First-principles data

CdSiN2 (#122), (110) surface plane, 6.7 Å slab
functional: HISS+SOC
electron affinity χ: 3.36 eV

IrCo6Pt (P-6m2)
functional: HSEsol
remark: doubtful: the run may have ended in a false, metastable or unconverged electronic or spin state
density of states within about 0.4 eV of the Fermi energy: 0.338 states/eV per atom
spin polarisation of the electronic states near the Fermi level: -48.99 %
maximum site-projected spin moment: 2.238 μB

Hf3Si2 (#127), Nb-for-Hf substitution (NbHf) (6-fold site), 4.17% Nb substitution
functional: HISS
density of states within about 0.4 eV of the Fermi energy: 0.444 states/eV per atom

NbCo2Pt (#123), neutral missing Co atom (VCo), calculated in a cell of 32 atoms
functional: r2SCAN meta-GGA
average outward displacement of the defect's nearest neighbors: -0.007 Å
maximum displacement of a host atom from its unrelaxed position: 0.069 Å

MnZnSnSe4 (Imma), neutral Zn vacancy, 28-atom cell
functional: HISS
net μ_spin per cell: 18 μB
maximum site-projected spin moment: 4.552 μB

Ba2CaLaTe4 (#10)
functional: PBEsol+D3(BJ)
remark: doubtful: it includes the strain energy of another functional's geometry
E_form: -1.64 eV/atom

HfTi2Ge2 (P4/mbm)
functional: PET-OMAD-S (machine-learned potential)
GH: 82.21 GPa
VRH Young's modulus: 202.9 GPa
elastic constant C11: 260.4 GPa
elastic constant C12: 69.31 GPa
elastic constant C13: 76.36 GPa
elastic constant C33: 190.0 GPa

VZrCN (#166)
functional: vdW-DF3-opt1
remark: doubtful: it includes the strain energy of another functional's geometry
E_form: -1.13 eV/atom

YPtAuIn (F-43m), Li substituting for Au, 1 in 8
functional: r2SCAN meta-GGA
density of states within about 0.4 eV of the Fermi energy: 0.441 states/eV per atom

Ca2AsH (#129), (100) surface plane, 8.7 Å slab
functional: SCAN+rVV10
electron affinity χ: 1.51 eV

BiSbSe2Te (#160)
functional: rev-vdW-DF2
theoretical Eg^dir: 0.349 eV
observed: BiSbSe2Te (tetradymite solid solution, R-3m): band gap 0.3 eV (77 K, scanning tunneling spectroscopy)

CoAl3 (#164), neutral missing Al atom (VAl) (3-fold site), calculated in a cell of 36 atoms
functional: DFT (PBEsol)
density of states within about 0.4 eV of the Fermi energy: 0.605 states/eV per atom
spin polarisation of the electronic states near the Fermi level: -15.96 %
net μ_spin per cell: 4.255 μB
maximum site-projected spin moment: 0.793 μB